DFT results

Formula  Space group  System  Theory  Remark  Result  measured
AlGaInP3  P3m1  -  PET-MAD-S 1.6 (machine-learned potential)  without LO-TO splitting  top optical phonon 439 cm-1  -
Ag3AuSr4  Pmm2  in the unit cell of Sr4AuZn3  DFT-PBEsol  -  bulk modulus 36 GPa  -
AuCuRb2Cl2Br4  I4/mmm  P = 1.5 GPa  hybrid DFT (HSE06)  -  volume 29.1 Å³/atom  -
Ba2Ga2O5  Ima2  on the lattice of Ba2In2O5  DFT (r2SCAN)  -  mean distance to the nearest neighbour 2.100 Å; mean distance from the Ga site to its first shell of neighbours 2.116 Å  -
C31H19N3  Cc  -  rVV10  -  shortest distance from N to its first shell of neighbours 1.165 Å; longest distance from N to its first shell of neighbours 1.418 Å  -
ReSnS4  P2/m  -  r2SCAN+rVV10  -  volume 20.3 Å³/atom  -
V2WHfC4  C2/m  -  PET-OMat-S (machine-learned potential)  without LO-TO splitting  top optical phonon 679 cm-1  -
MgZn2La4  R-3m  in the unit cell of La4Zn2Al  DFT-PBEsol  -  calculated band gap 0.00 eV  -
Ir2Pd3RuSi3  Cm  -  DFT (r2SCAN)  -  density 11.64 g/cm³; mean distance to the nearest neighbour 2.407 Å; lattice constant a 12.49 Å; lattice constant b 7.453 Å; lattice constant c 6.249 Å; β of the conventional cell 119.3 °  -
Co3TiB2  P6/mmm  -  hybrid DFT (HSE06)  doubtful  energy of formation -0.26 eV/atom  -
TaY2N3O  Immm  -  N12-SX  -  calculated band gap 1.34 eV  -
C6Cl2N2S4  P21/c  +2.4% biaxial strain in the (001) plane  HSE06+D3  -  volume 18.5 Å³/atom  unstrained C6Cl2N2S4 (P21/c): volume 16.90 Å³/atom (293 K, diffraction)
SrPd2In  Pmma  -  DFT (r2SCAN)  -  energy of formation -0.67 eV/atom  -
IrPt7  Fm-3m  -  DFT-PBEsol  -  density of states within about 0.4 eV of the Fermi level 1.439 states/eV per atom  -
Ag3Pt4Mn2Fe3  P2/m  -  PBEsol+DMFT  -  largest lasting moment of a d shell in the paramagnet 3.823 μB; largest instantaneous moment of a d shell 3.934 μB  -
AgLi3I4  Fmm2  -  hybrid DFT (HSE06)  -  calculated band gap 4.37 eV  -